Computed values

ilmenite-type sodium manganese trichloride, under biaxial strain of -3% in the (11-20) plane
functional: SevenNet-l3i5 (machine-learned potential)
V/N: 23.2 A^3/atom
lab value: unstrained NaMnCl3 (R-3): volume = 23.36 Å³/atom (diffraction)

Ga3N2P (I-4m2)
functional: r²SCAN+D3(BJ)
V/N: 13.8 A^3/atom

monoclinic Rb2BaThTe4 (P2/m)
functional: r²SCAN
V/N: 43.3 A^3/atom

trigonal Ag2CrO2 (P-3m1)
functional: GGA-PBEsol
V/N: 12.7 A^3/atom

cubic RuPdP (F-43m)
functional: LDA
V/N: 13.9 A^3/atom

orthorhombic Al5PAsSb3 (Imm2), at 1 gigapascals
functional: OFR2
V/N: 25.5 A^3/atom

Cu2GaScTe4 (I-4)
functional: LDA
V/N: 27.2 A^3/atom

rutile tin dioxide, under biaxial strain of +0.75% in the (100) plane
functional: WC
V/N: 12.2 A^3/atom
lab value: unstrained SnO2 (P42/mnm): volume = 11.92 Å³/atom (diffraction)